Formula & Symmetry & System & experiment & Theory & Average volume per atom [Å³ per atom] \\
\hline
InAt$_3$ & C2/m, no. 12 & - & - & PET-MAD-S 1.6+D3(BJ) (machine-learned potential) & 40.2 \\
Pt$_2$VTa & P4/mmm, no. 123 & - & - & r2SCAN meta-GGA & 15.1 \\
CaCdZn2Te4 & P-4m2 & - & - & r2SCAN meta-GGA & 33.7 \\
SnZnAg$_2$S$_4$ & I$\bar{4}$2m, no. 121 & - & - & BEEF-vdW & 24.2 \\
Ir$_5$Ta & C2/m, no. 12 & - & - & MACE-MPA-0 (machine-learned potential) & 14.9 \\
AuHfSc$_2$ & P4/mmm, no. 123 & - & - & OFR2 & 20.8 \\
BiSnCu & P6$_3$mc, no. 186 & at a pressure of 2 GPa & - & LAK & 26.9 \\
ZnCo$_2$TiGe$_2$ & P$\bar{3}$m1, no. 164 & - & - & DFT-LDA & 12.7 \\
Sr2MnSnO6 & I4/m & +2.4% biaxial strain in the (001) plane & - & DFT (PBEsol) & 12.3 \\
SnTiLi$_4$N$_4$ & C2/m, no. 12 & - & - & MACE-MPA-0 (machine-learned potential) & 9.7 \\
BiO$_2$ & C2/c, no. 15 & - & volume = 13.98 Å³/atom (diffraction) & r2SCAN meta-GGA & 14.3 \\
Mg2GeZnO4 & Pmm2 & - & - & rVV10 & 11.6 \\
La$_2$ZnSiO$_6$ & R$\bar{3}$, no. 148 & - & - & DFT (PBEsol) & 11.1 \\
MgCaSrTe$_3$ & C2/c, no. 15 & - & - & DFT (PBEsol) & 31.0 \\
Au$_2$SbTe & Amm2, no. 38 & - & - & r2SCAN meta-GGA & 24.6 \\
WSi$_2$C$_3$ & Imm2, no. 44 & - & - & PET-OMat-S (machine-learned potential) & 11.4 \\
Ag$_3$Zn$_3$Au$_2$La$_4$ & Fmm2, no. 42 & - & - & r2SCAN meta-GGA & 23.8 \\
Ga$_2$PdPtTi$_2$ & P$\bar{6}$m2, no. 187 & at a pressure of 16 GPa & - & r2SCAN meta-GGA & 13.9 \\
NbTaHf$_2$C$_4$ & P2/m, no. 10 & - & - & DFT (PBEsol) & 11.5 \\
LaScZn4 & P6/mmm & - & - & SevenNet-0 (machine-learned potential) & 20.2 \\
AlInPSb & R3m, no. 160 & - & - & r2SCAN meta-GGA & 27.5 \\
CuNiTe & F$\bar{4}$3m, no. 216 & at a pressure of 10 GPa & - & DFT-LDA & 14.7 \\
PtTa$_7$ & I4/mmm, no. 139 & - & - & r2SCAN meta-GGA & 17.5 \\
Sn2TiS3Se3 & P3m1 & at 1 GPa & - & rVV10 & 23.4 \\